GaIn2N4Sc in Pmn2_1 / DFT-r2SCAN / calculated E_gap: 1.98 eV
Ag2TeF6 in P42/mnm / r2SCAN+rVV10 / formation energy from the elements: -1.70 eV per atom
Al5Mo7N14 in Cmcm / DFT-PBEsol / mass density: 6.75 g/cc / signed distance to the hull of all other phases (positive above): 7 meV per atom / DOS(EF): 0.14 per eV per atom
Ba8LaO27Ta6Zn3 in P-31m / DFT-r2SCAN / formation energy from the elements: -3.09 eV per atom
NbO4Si in I4_1/amd, neutral vacant oxygen site (Va_{O}) / DFT-r2SCAN / vacancy-induced Δμ_tot: 0.00 μB
α-Al4C4Si / derived from HSE06, and from the study of doping limits (r2SCAN, against HSE06's band edges) / Fermi energy range ΔEF between the two doping limits: -0.09 eV
CdHg2S2Se in Imm2 / DFT-HSE06 / V/N: 26.9 Å³ per atom
Cu2In2Li2NaS10Tl3 in C2 / DFT-r2SCAN / mass density: 4.70 g/cc / signed distance to the hull of all other phases (positive above): 27 meV per atom / E_coh: 3.32 eV per atom
AlMg2NaTe4 in P-42m / DFT-HSE06 / calculated E_gap: 2.44 eV
K2Nb6P3S6 in P-62m / DFT-r2SCAN / modulus of elasticity in shear: 43 GPa / Young's modulus of elasticity: 108 GPa
Be2Si2As3P in C2 / DFT-HSE06 / calculated E_gap: 1.60 eV
potassium fluoride in Fm-3m / DFT-r2SCAN / ⟨γ⟩_Wulff: 0.23 J/m^2 / fraction of the Wulff shape covered by the predominant {hkl} family: 100 % / particle flatness (Wulff model): 1 / elongation of the Wulff shape: 1 / ECS sphericity: 0.81 / formation energy of a 5 nm nanoparticle: -2.900 eV per atom
Cd4O14SbTa3 (10-11) in R-3m / DFT-r2SCAN (remark: may be polar) / E_surf: 1.45 J/m^2
Bi6Hf2O18Rb7Sc in P-31m / DFT-r2SCAN / magnetization M: 0.00 Bohr magnetons per atom
MnTiO4 in P2/c / r2SCAN+U / B0: 228 GPa
B8Ba23HgO24Sb8 (010) in Cm / DFT-r2SCAN (remark: perhaps lowered by a distortion) / E_surf: 0.63 J/m^2
h-BN in P63/mmc / DFT-HSE06 / calculated smallest valence-to-conduction band separation at the same k-point: 6.06 eV; vs experiment: BN (hexagonal (layered), P63/mmc): smallest direct gap = 6.42 eV (film, 300 K, photocurrent excitation spectroscopy)
Hf5TiC6 in C2/m, (131) surface / DFT-r2SCAN (remark: on (131), with the saddle 0.04 eV below the gas) / r2SCAN activation energy for NH3 dissociation from the gas phase: 0.00 eV
Sc2TeSe2 in R-3m, (0001) surface / r2SCAN+rVV10 / ionization potential (IP): 6.01 eV
LiFe2Ir4Ga in I41/amd / DFT-r2SCAN / largest site-resolved magnetic moment: 3.35 μB / magnetic polarization J: 0.93 T / unsigned degree of spin polarisation at EF: 55 % / energy of the lowest non-ferromagnetic order relative to the ferromagnetic state: 126 meV per magnetic atom
AsBa3Cl3 in Pm-3m / DFT-HSE06 / calculated E_gap: 1.61 eV
Cu6AuGa3Al4O14 in R3 / DFT-HSE06 / calculated smallest valence-to-conduction band separation at the same k-point: 3.28 eV
O5SbV in P2_1/c / r2SCAN+U+rVV10 / magnetization M: 0.00 Bohr magnetons per atom
Nb2VC3 in P4/nmm / DFT-PBEsol / calculated E_gap: 0.00 eV
Os2SiZr (100) in Fm-3m / DFT-r2SCAN (remark: may be polar) / E_surf: 2.37 J/m^2
Be13C5N2 in Cm / DFT-r2SCAN / calculated smallest valence-to-conduction band separation at the same k-point: 1.49 eV
Lu2GeO5 in Pnnm / DFT-HSE06 / formation energy from the elements: -2.95 eV per atom
Ca5Ge10Y4 in Pm / DFT-r2SCAN / magnetization M: 0.00 Bohr magnetons per atom
K2Pb2Te3 in C2/c, (010) surface / band alignment in G0W0 (on r2SCAN's bands) (remark: about 1.2 eV less on a face of like energy) / IP (G0W0): 4.87 eV / E_vac − E_CBM (G_0W_0): 3.43 eV / depth of the G₀W₀ valence band maximum below the water oxidation level at pH 7: -0.39 eV / limiting overpotential available for splitting neutral water at the most stable facet from one-shot GW: -0.39 eV
cubic tantalum monocarbide, face: (1 1 1), rich: C / DFT-PBEsol / surface energy of the most stable (111) termination in the C-rich limit: 3.38 J/m^2 / work function of the most stable (111) termination in the C-rich limit: 4.80 eV
B2GeTa2 (001) in Pmmn / DFT-r2SCAN / work function: 4.32 eV
As2O6Pb (10-12) in P-31m / DFT-r2SCAN / E_surf: 0.58 J/m^2